Simulation summary

| Compound | Symmetry | Case | measured | Functional | Remark | Result |
|---|---|---|---|---|---|---|
| cubic perovskite cesium magnesium fluoride | - | - | - | DFT (r2SCAN) | - | bulk modulus 75 GPa |
| TaW2Mo2 | Fmm2 | +0.75% shear strain between [001] and [100] | - | DFT-PBE | - | density of states within about 0.2 eV of the Fermi level 0.463 states/eV per atom; energy relative to the unstrained cell 0.313 meV/atom; shear stress 0.812 GPa |
| La2ScInO6 | No. 14 | shear strain of +3.38% between the [010] and [001] directions | - | PBE0 | - | calculated band gap 5.75 eV |
| Mn2FePt3 | No. 65 | - | - | DFT (LDA) | - | volume 13.1 Å³ per atom |
| KGaSe2 | I-42d | - | - | HSE06@PBE | - | calculated smallest direct gap 2.622 eV |
| MnTl2V2O8 | No. 100 | - | - | PBE+U | - | net moment 0.23 μB per atom |
| SnSO4 | - | sheet, -0.5% biaxial strain in its plane | - | DFT-PBEsol | - | mean distance to the nearest neighbour 1.602 Å; height between the outermost atoms 4.885 Å; shortest distance from Sn to its first shell of neighbours 2.174 Å; longest distance from Sn to its first shell of neighbours 2.184 Å |
| Ge4NBr4Cl | - | 2D form | - | DFT-PBE | - | calculated smallest direct gap 2.330 eV |
| CoAl2B6 | No. 166 | - | - | DFT-PBE | - | net moment 0.20 μB per atom |
| ordered Ta0.5Nb0.5Mo | No. 10 | - | - | DFT-PBE | - | density of states within about 0.2 eV of the Fermi level 0.646 states/eV per atom; mean Fermi velocity 6.304 10⁵ m/s |
| HgZnSTe | No. 156 | biaxial ε_∥ = +1.5%, (0001) plane | - | PET-OMat-S (machine-learned potential) | - | volume 28.8 Å³ per atom |
| ordered W0.375Mo0.625 | No. 35 | - | - | EAM (force field) | - | bulk modulus 284 GPa |
| Sr2ScReO6 | No. 225 | biaxial ε_∥ = +2.25%, (001) plane | - | DFT-PBEsol | doubtful | net moment 0.08 μB per atom |
| Ta4GeC3 | No. 215 | under uniaxial strain of +1.5% in the [001] direction, other dimensions fixed | - | PET-OMAD-S (machine-learned potential) | without LO-TO splitting | top optical phonon 669 cm⁻¹ |
| Ga5AlN6 | No. 156 | -1% uniaxial strain parallel to [11-20] | - | DFT-PBEsol | - | calculated band gap 2.11 eV |
| zincblende beryllium selenide | No. 216 | -2% uniaxial strain parallel to [110] | - | GFN1-xTB (tight binding) | - | volume 16.8 Å³ per atom |
| Ta2PSbS2 | No. 8 | shear strain of +0.75% between the [010] and [100] directions | - | PW91 | - | calculated band gap 0.00 eV |
| Hf2ZrTiO8 | No. 12 | biaxial ε_∥ = -2.25%, (001) plane | - | r2SCAN0 | - | calculated band gap 5.21 eV |
| MgSe2 | P63/mmc | - | - | DFT-PBEsol | - | volume 24.5 Å³ per atom |
| Ta5NbC6 | No. 47 | - | - | DFT-PBEsol | - | longest distance from Ta to its first shell of neighbours 2.225 Å |
| ordered CdSe0.5S0.5 | No. 31 | ε_biax = +1.5% in the (001) plane, all other strains zero | - | revPBE | - | hole mass (harmonic mean over directions) 0.259 m_e; energy relative to the unstrained cell 4.001 meV/atom; mean in-plane stress, positive in tension 1.453 GPa |
| Ga2B3P5 | No. 44 | under uniaxial strain of +2.4% in the [001] direction, other dimensions fixed | - | HSE06@PBE | - | calculated band gap 0.96 eV |
| MgCd2ZnO4 | No. 8 | at 5 gigapascals | - | HSE06@PBE | - | calculated band gap 1.88 eV |
| Ti2Mo2C3 | No. 160 | - | - | DFT-PBE | - | energy of formation -0.41 eV per atom |
| Hg2PBr | No. 160 | ε_biax = +3% in the (0001) plane, all other strains zero | - | PBE+D3(BJ) | - | mean distance to the nearest neighbour 2.606 Å; shortest distance from P to its first shell of neighbours 2.443 Å; longest distance from P to its first shell of neighbours 2.580 Å |
| cubic aluminum nitride | No. 216 | +0.8% uniaxial strain parallel to [111] | unstrained AlN (P63mc): volume = 10.43 Å³/atom (diffraction) | DFT-PBE | - | volume 10.8 Å³ per atom |
| NiO (nickel(II) oxide) | No. 129 | - | NiO (Fm-3m): volume = 9.08 Å³/atom (diffraction) | optB88-vdW | - | volume 10.5 Å³ per atom |
| SrCaC2O6 | No. 26 | biaxial ε_∥ = +1.5%, (001) plane | - | DFT (LDA) | doubtful | hole mass (harmonic mean over directions) 3.640 m_e |
| InGaPSb | No. 156 | lattice fixed to that of InGaAsSb | - | DFT-PBEsol | - | mean distance to the nearest neighbour 2.525 Å; mean distance from the P site to its 4 nearest neighbours 2.568 Å |
| P4S5 | P21/m | at 3 GPa | P4S5 (P21/m) at ambient pressure: volume = 23.20 Å³/atom (diffraction) | r2SCAN+D3(BJ) | - | volume 20.0 Å³ per atom |
| Cd5ZnS3Se3 | No. 156 | biaxial ε_∥ = +0.5%, (0001) plane | - | HSE06@PBE | - | calculated band gap 1.50 eV |
| TaMoN2 | No. 44 | - | - | SCAN | - | density of states within about 0.2 eV of the Fermi level 0.339 states/eV per atom; mean Fermi velocity 5.054 10⁵ m/s |